We ran WC on Hg2SSe (R-3m) and found that its ΔEf is -0.27 eV per atom.
When CoPdSi (P-62m) (FM spin arrangement) is calculated with LDA, the net magnetization is 0.00 Bohr magnetons per atom.
We ran PBEsol on Ga2PAs (Pmn2_1) and found that its electron effective mass is 0.07 m₀.
We ran PBE on Co (Fm-3m) and found that its incompressibility is 211 GPa. Experimentally, it has a bulk modulus of 187 GPa (fcc).
When Cr4GeS8 (F-43m) (at the lattice parameters of V4GeS8) is calculated with r2SCAN, the theoretical band-gap energy is 0.00 eV.
We ran PW91 on GeTa2C2Sn (P3m1) and found that its theoretical band-gap energy is 0.00 eV.
When Au2CuInSn4 (Pmn2_1) (under an applied pressure of 0.5 GPa) is calculated with PBEsol+SOC, the electronic density of states near the Fermi level (within about 0.4 eV) is 0.399 states/eV per atom.
When Ga5AlN6 (P3m1) (under biaxial strain of +1.2% in the (0001) plane) is calculated with GFN1-xTB (tight binding), the atomic volume is 13.1 Å3/atom.
When GaAl2Sb3 (P3m1) is calculated with HSE06@PBE, the theoretical band-gap energy is 1.13 eV.
When FeCo2Pd (P4/mmm) is calculated with PET-OMat-S (machine-learned potential), the incompressibility is 169 GPa.
We ran HSE06@PBE on Na3TaNb2O9 (P-3m1) (under an applied pressure of 5 GPa) and found that its theoretical band-gap energy is 3.72 eV.
We ran MS2 on Si2GeSn (P-4m2) (+2% (001) biaxial strain, out-of-plane dimension fixed) and found that its E_strained − E_unstrained is 9.682 meV per atom and its mean in-plane stress (negative in compression) is 3.196 GPa.
When PdCo2NiSi8 (C2/m) is calculated with MACE-MPA-0 (machine-learned potential), the ΔEf is -0.38 eV per atom.
We ran HSE03 on a free-standing 2D crystal of HfPtZr2Te8 and found that its theoretical band-gap energy is 0.00 eV.
When Zr10AlSi6Sn (P-31m) is calculated with SevenNet-l3i5 (machine-learned potential), the modulus of rigidity (Hill average) is 43.83 GPa, the Young's modulus (Voigt–Reuss–Hill average) is 117.4 GPa, the C11 is 185.8 GPa, the C12 is 110.5 GPa, the C13 is 73.61 GPa and the C33 is 212.7 GPa.
We ran PW91 on a free-standing 2D crystal of Ge2WCrTe6 (+2.4% equibiaxial in-plane strain) and found that its net magnetization is 0.25 Bohr magnetons per atom.
We ran PBE+D3(BJ) on alpha-BeI2 (remark: doubtful) and found that its electron effective mass is 0.91 m₀.
When Sn2SSe (Pmm2) (-1% [010] uniaxial strain) is calculated with PBEsol, the first-shell S bond distance (max.) is 3.088 angstrom and the avg. transverse strain εT is 0.079 %.
We ran PET-OMAD-S (machine-learned potential) on Ge6SSe2Te3 (C2/m) and found that its ΔEf is -0.16 eV per atom.
We ran LDA on ZnInGe (F-43m) (remark: without LO-TO splitting) and found that its ω_max(Γ) is 144 1/cm.
We ran PET-MAD-S 1.6 (machine-learned potential) on TiNiSi (F-43m) (-2.4% biaxial strain in the (110) plane) (remark: without LO-TO splitting) and found that its ω_max(Γ) is 394 1/cm.
When Sb2Si2O7 (Fd-3m) is calculated with PBEsol, the electron effective mass is 0.38 m₀.
When Cr2OSI2 (Pmm2) is calculated with B3LYP, the net magnetization is 1.00 Bohr magnetons per atom.
We ran GLLB-SC on PbGeSeS3 (P1) (remark: doubtful) and found that its electron effective mass is 0.63 m₀.
When TaSi2 (P6/mmm) is calculated with PBEsol, the energy per atom referenced to the P6222 structure is 499.7 meV per atom.
We ran PBEsol on Ba2TiSnO6 (Amm2) and found that its atomic volume is 13.5 Å3/atom.
We ran PET-MAD-S 1.6 (machine-learned potential) on Pb2CaTa3O9 (P4/mmm) (+0.5% biaxial strain in the (001) plane) and found that its E_strained − E_unstrained is 0.819 meV per atom and its mean in-plane stress (negative in compression) is 1.973 GPa.
When 4H-Ge (P63/mmc) (started as P63/mmc) is calculated with RPBE (remark: doubtful), the C44 is 34.41 GPa, the Poisson's ratio (Voigt–Reuss–Hill average) is 0.200, the empirically estimated Vickers hardness is 6.132 GPa, the speed of sound (longitudinal, polycrystalline) is 4.692 km s⁻¹, the polycrystalline transverse sound velocity is 2.873 km s⁻¹ and the elastic-constant Debye temperature TD is 325.1 K. In experiments on Ge (3-layer polytype, Fd-3m), the Debye temperature is 360 K (calorimetric, fitted where Cm = half of 3R). In experiments on Ge (Fd-3m), the Knoop hardness is 750 kgf/mm² and the longitudinal speed of sound is 5.4 km/s (low frequency). In experiments on Ge (cubic, Fd-3m), the Poisson's ratio is 0.278 and the transverse speed of sound is 3.2 km/s.
When magnetite (Fe3O4) (Fd-3m) (under biaxial strain of +1.2% in the (001) plane) is calculated with PBE (remark: not the ground state; doubtful), the electronic density of states near the Fermi level (within about 0.4 eV) is 0.956 states/eV per atom and the near-EF spin polarization is -33.17 %.
When tetragonal In2S3 is calculated with LDA, the directionally averaged hole effective mass (harmonic mean) is 1.214 m₀.
When HfO2 (P4_2/nmc) (+1.5% [001] uniaxial strain) is calculated with PBEsol, the atomic volume is 10.9 Å3/atom. Measurements on unstrained HfO2 (P21/c) find a volume of 11.53 Å³/atom (diffraction).
When TaAsBr (P-3m1) is calculated with PBE+D3(BJ), the electronic density of states near the Fermi level (within about 0.4 eV) is 0.462 states/eV per atom.